* O5 Sn1 W1 (Pm): PBE cell volume per atom 14 Å^3/atom
* Ba2 Si5 Sn3 Sr2 (Cm): r²SCAN cell volume per atom 29 Å^3/atom
* Au1 O4 Ta1 (P2/c): r²SCAN mean density of states in a window of roughly ±0.4 eV centred on E_F 0.286 states/eV per atom
* wurtzite GaAs (P63mc): PBE elastic stiffness coefficient c33 137.2 GPa, elastic stiffness coefficient c44 31.90 GPa, VRH Poisson's ratio 0.240, empirical Vickers hardness estimate 5.883 GPa, isotropic aggregate V_P 4.768 km s⁻¹, S-wave velocity of the polycrystalline material 2.789 km s⁻¹ [expt.: GaAs (F-43m): Poisson's ratio = 0.24, Knoop hardness = 750 kgf/mm² (300 K), longitudinal speed of sound = 5.09 km/s (298 K), transverse speed of sound = 3.35 km/s (300 K)]
* B2 N3 Sb1 (C2/m): rev-vdW-DF2 computed minimum direct band gap 0.662 eV
* hcp Cu (P63/mmc), +2% uniaxial strain along [11-20]: PBE lattice parameter c 4.182 Å, crystal density 8.732 g/cm³, average nearest-neighbor distance 2.564 Å, minimum first-shell coordination distance d_min of Cu 2.564 Å, longest Cu–neighbour distance in the first coordination sphere 2.622 Å, ⟨ε_⊥⟩ -0.668 % [expt.: unstrained Cu (fc cubic, Fm-3m): density = 8.96 g/cm³ (293 K)]
* BeGeAs2 (R3m): PET-MAD-S 1.6 (machine-learned potential) minimum optical phonon frequency ω_min at the Γ point (imaginary modes negative) 75.41 cm⁻¹
* γ′-Ni3Al: r²SCAN mean density of states in a window of roughly ±0.2 eV centred on E_F 0.576 states/eV per atom, mean Fermi velocity ⟨v_F⟩ 3.177 10⁵ m/s, spin polarisation in the vicinity of the Fermi level -62.66 %, largest atomic spin magnetic moment 0.330 Bohr magnetons [expt.: ordered moment = 0.075 μB (cubic Cu3Au type (L1_2), for Ni, magnetisation)]
* Ge2 Hf1 O8 Zr1 (Pmmm), +1% biaxial strain in the (001) plane: PBE a 3.123 Å, b-axis length 6.734 Å, lattice parameter c 6.693 Å, crystal density 6.406 g/cm³, average nearest-neighbor distance 2.002 Å, minimum first-shell coordination distance d_min of Hf 2.037 Å
* Al1 Ga1 O6 Sc2 (Cm), on the lattice of In2GaAlO6: PBEsol computed bandgap 3.4 eV
* In2Al3As5 (C2): PBEsol cell volume per atom 25 Å^3/atom
* hexagonal Li3P: PBE K_0 41 GPa [expt.: bulk modulus = 30 GPa (hexagonal Na3As-type, powder, 300 K, XRD pressure-volume data)]
* Ir11 Ni1 (P-6m2): SevenNet-l3i5 (machine-learned potential) cell volume per atom 14 Å^3/atom
* In1 Li2 Pd1 (F-43m): r²SCAN cell volume per atom 16 Å^3/atom
* C2 Ni1 Y1 (Amm2), on the lattice of LaNiC2: r²SCAN mean density of states in a window of roughly ±0.2 eV centred on E_F 0.290 states/eV per atom, mean Fermi velocity ⟨v_F⟩ 4.191 10⁵ m/s
* O6 Sn1 Sr2 Zr1 (P4/mbm): r²SCAN (remark: doubtful: it includes the strain energy of another functional's geometry) formation energy -3.1 eV/atom
* In1 N1 (P63/mmc): GFN1-xTB (tight binding) K_0 102 GPa [expt.: In1 N1 (wurtzite, P63mc): bulk modulus = 126 GPa]
* Co2CuNi (Cmmm): PBE (remark: doubtful: it includes the strain energy of another functional's geometry) formation energy 0.1 eV/atom
* Al1 N2 Sc1 (P4/mmm), -1% biaxial strain in the (110) plane: r2SCANh computed minimum direct band gap 1.802 eV
* Co3 Nd2 Si5 (Ibam): PBE (remark: 4f levels left out) computed band gap on the k-point mesh, which may exceed the true gap (0 if below 0.1 eV) 0.00 eV
* Bi1 O3 Sc1 (R3m): SevenNet-0 (machine-learned potential) formation energy -2.4 eV/atom
* SnSi3 (P-4m2), on the lattice of GeSi3: LDA (remark: without LO-TO splitting) highest optical phonon frequency at Γ 537 cm⁻¹
* Cl4 Hf1 (P2/c), +4.5% shear strain between [010] and [001]: PBE+D3(BJ) elastic strain energy 1.924 meV per atom, shear stress 0.526 GPa
* As1 Hg1 K2 (P63/mmc): LDA formation energy -0.3 eV/atom